DFT results

When Zr₄Rh₄Bi₃Sb (space group P4̄3m, #215) is calculated with optB88-vdW, the ΔHf is -0.78 eV/atom. When Ta₂W₂Mo (space group I4mm, #107) is calculated with SevenNet-l3i5 (machine-learned potential), the ΔHf is -0.17 eV/atom. When SrMgSe₂ (space group R3̄m, #166) (+1.5% biaxial strain in the (0001) plane) is calculated with PBEsol0, the calculated bandgap is 3.53 eV. When ZrRuFePb (space group F4̄3m, #216) is calculated with r²SCAN+rVV10, the calculated bandgap is 0.00 eV. We ran PBEsol on K₂RbIrH₆ (space group Fm3̄m, #225) and found that its Poisson's ratio (Voigt–Reuss–Hill average) is 0.284, its polycrystalline longitudinal sound velocity is 3.400 km s⁻¹, its polycrystalline transverse sound velocity is 1.868 km s⁻¹ and its Debye temperature (elastic) is 251.2 K. We ran LDA on Li₂CdI₄ (space group P4̄2m, #111) (+2.4% biaxial strain in the (001) plane) (remark: without LO-TO splitting) and found that its highest Γ-point phonon frequency is 331 cm-1. When Hf₃Fe₂Ni (space group P4/mmm, #123) (+1% uniaxial strain along [100]) is calculated with r2SCAN, the c-axis lattice parameter is 9.522 Å, the density is 12.62 g/cm³, the average nearest-neighbor distance ⟨dNN⟩ is 2.715 Å, the d_min(Fe–first shell) is 2.710 Å, the distance from Fe to its farthest first-shell neighbor is 2.713 Å and the average lateral strain is -0.265 %. When Sr₂Ir₂InSi (space group P4mm, #99) is calculated with PBEsol (remark: without LO-TO splitting), the highest Γ-point phonon frequency is 349 cm-1. When MnFe₂Pt (space group R3̄m, #166) is calculated with MACE-MPA-0 (machine-learned potential) (remark: not the ground state), the V/N is 12.9 Å³/atom. When RuN2 (space group Pnnm) is calculated with PBEsol (remark: without LO-TO splitting), the highest Γ-point phonon frequency is 1013 cm-1. When Cu₂Ga₂Se₃Te (space group C2, #5) (+2.4% shear strain between [100] and [010]) is calculated with HSE06 (remark: without LO-TO splitting), the highest Γ-point phonon frequency is 244 cm-1. When CaAgAsO₄ (space group Cmcm, #63) is calculated with HSE06, the calculated smallest valence-to-conduction band gap at the same k-point is 4.099 eV. We ran PBEsol on CuAl₃Sb₂Te₂ (space group P4̄m2, #115) and found that its ΔHf is -0.20 eV/atom. We ran PET-OMat-S (machine-learned potential) on V3Pd2 (space group I4/mmm) and found that its elastic stiffness constant C44 is 61.52 GPa, its Poisson's ratio (Voigt–Reuss–Hill average) is 0.370, its polycrystalline longitudinal sound velocity is 5.258 km s⁻¹, its polycrystalline transverse sound velocity is 2.390 km s⁻¹ and its Debye temperature (elastic) is 331.4 K. We ran LDA (VWN) on HfZrS2Te2 (space group P-3m1) (+0.5% biaxial strain in the (0001) plane) and found that its density of electronic states g(E) within roughly 0.2 eV on either side of the Fermi level is 0.329 states/eV per atom. When In₄GaP₂As₃ (space group R3m, #160) is calculated with PBEsol, the bulk elastic modulus is 62 GPa. We ran r2SCAN on Y2TiNbGe2 (space group P-4m2) (on the lattice of Sc2TiNbGe2) (remark: doubtful: two programs disagree under PBEsol) and found that its net spin moment is 0.12 μ_B/atom. When In₂Ga₂AsSb₃ (space group P4̄m2, #115) is calculated with PBEsol, the elastic stiffness constant C44 is 33.60 GPa, the Poisson's ratio (Voigt–Reuss–Hill average) is 0.277, the Vickers hardness (empirical model) is 3.948 GPa, the polycrystalline longitudinal sound velocity is 3.884 km s⁻¹, the polycrystalline transverse sound velocity is 2.159 km s⁻¹ and the Debye temperature (elastic) is 230.5 K. We ran rSCAN on AlAsSnSe (space group P3m1) (remark: doubtful: it includes the strain energy of another functional's geometry) and found that its ΔHf is -0.44 eV/atom. When SnO₂ (space group Ibam, #72) is calculated with PBEsol (remark: without LO-TO splitting), the highest Γ-point phonon frequency is 847 cm-1. Measurements on SnO2 (P42/mnm) find a highest zone-centre phonon of 781 cm⁻¹ (Raman). When L10 FePt (space group P4/mmm) (at 6 GPa) is calculated with r²SCAN+SOC, the net spin moment is 1.76 μ_B/atom. Experimentally, FePt (P4/mmm) at ambient pressure has a net moment of 1.7 μB/atom. When HfZrB₄ (space group Pmmm, #47) is calculated with PBEsol, the ΔHf is -1.08 eV/atom. We ran PBEsol on YBiO₂S (space group P3m1, #156) and found that its static k value is 27.5. We ran PBEsol on MgPt₂In (space group Fm3̄m, #225) and found that its lowest ω_opt(Γ) (< 0 if imaginary) is 81.18 cm-1. We ran r2SCAN on Mg₂Cd₂HgSeTe₄ (space group Cm, #8) (-2% biaxial strain in the (010) plane) and found that its lowest ω_opt(Γ) (< 0 if imaginary) is 19.39 cm-1. When TaNbV4 (space group F-43m) is calculated with PBEsol, the lowest ω_opt(Γ) (< 0 if imaginary) is 162.5 cm-1. We ran LDA on MoVSe₄ (space group P6̄m2, #187) and found that its V/N is 18.9 Å³/atom. When K₂YBiS₄ (space group P2/m, #10) (+0.75% uniaxial strain along [100]) is calculated with HISS+SOC, the V/N is 26.5 Å³/atom. When Ga₂AlP₂As (space group Imm2, #44) (+1% biaxial strain in the (010) plane) is calculated with PET-OMAD-S (machine-learned potential), the κl,avg (300 K) is 30.84 W/(m·K) and the lattice thermal conductivity (κxx + κyy + κzz)/3 at room temperature with one isotope per element is 31.46 W/(m·K). We ran r2SCAN on beta-BeO (+1.5% uniaxial strain along [100]) and found that its strain energy Es is 1.427 meV per atom and its applied uniaxial stress (σ > 0 for tension) is 4.319 GPa. We ran PBEsol on CsHO (space group Cmc2₁, #36) (remark: doubtful: it relaxed to a cell whose proportions differ from the given one's by over 8%) and found that its frequency of the highest optical mode at Γ in the computed cell is 3314 cm-1. When Au₂AgNiIn₂ (space group C2, #5) (+2% biaxial strain in the (010) plane) is calculated with vdW-DF3-opt2, the density of electronic states g(E) within roughly 0.2 eV on either side of the Fermi level is 0.433 states/eV per atom.